DFT results

rhombohedral BiIn2SbTe6 [No. 160], +1% equibiaxial strain in (001) | PBE+D3(BJ) | out-of-plane strain normal to (001): -1.369 %
MgCd4Se2Te3 [I-4m2] | r²SCAN+SOC | cell volume per atom: 32.0 Å3/atom
Y3Ni13B2 [P6/mmm] | DFT-PBEsol | cell parameter a: 4.875 Å | c lattice constant: 10.78 Å | mass per unit volume: 7.866 g/cc | average distance from each atom to its closest neighbor: 2.302 Å | distance from yttrium to the closest atom in its first coordination shell: 2.815 Å | longest center-to-vertex distance in the Y coordination polyhedron: 3.209 Å; vs measured: a = 4.959, c = 10.919 Å (233 K, neutron powder diffraction)
trigonal Ta2NbCrN4 (tantalum niobium chromium nitride) [No. 156], -2.25% biaxial (11-20) strain at constant perpendicular cell length | DFT-PBE | theoretical band gap: 0.00 eV
cubic VNiSi (vanadium nickel silicide) [No. 216] | DFT-PBE | electronic density of states near the Fermi level (within about 0.2 eV): 1.339 states/eV per atom | avg. Fermi velocity vF: 1.332 10⁵ m/s | spin polarization around the Fermi energy: 83.58 % | maximum site-projected spin moment: 0.743 μB
trigonal TaNb4CN4 [No. 156] | DFT-PBE | cell volume per atom: 11.0 Å3/atom
hexagonal Cs2KMn2F9 (cesium potassium manganese fluoride) [No. 194] | PBE+U | cell volume per atom: 18.8 Å3/atom
B6N5P [R3], -1.2% biaxial strain in the (0001) plane | PET-OMat-S (machine-learned potential) | cell volume per atom: 6.7 Å3/atom
pseudobrookite-type magnesium dititanate, +0.5% equibiaxial strain in (001) | GFN1-xTB (tight binding) | E(ε) − E(0): 0.419 meV per atom | half-trace of the in-plane stress tensor (compression negative): 1.337 GPa
trigonal Ga3NPAs [No. 156], same cell size and shape as Al3NPAs | revTPSS | electronic density of states near the Fermi level (within about 0.2 eV): 0.085 states/eV per atom
orthorhombic ordered Sc0.6Al0.4N [No. 71] | DFT-PBEsol | theoretical band gap: 0.49 eV
Ti2AlN MAX phase, -1% equibiaxial strain in (10-10) | DFT-PBEsol | cell volume per atom: 12.7 Å3/atom
cubic intermetallic InCuPtSn [No. 216] | DFT-PBEsol (remark: doubtful: it includes the strain energy of another functional's geometry) | ΔEf: 0.10 eV/atom
rhombohedral ReLi2Cl6 (rhenium lithium chloride) [No. 148] | DFT (LDA) (remark: not the ground state) | minimum optical phonon frequency ω_min at the Γ point (imaginary modes negative): 100.7 cm^-1
K3Na3Bi2 [P-6m2] | DFT-r2SCAN | theoretical band gap: 0.35 eV
tetragonal intermetallic RuCoSn8 [No. 120] | DFT-PBEsol | ΔEf: -0.11 eV/atom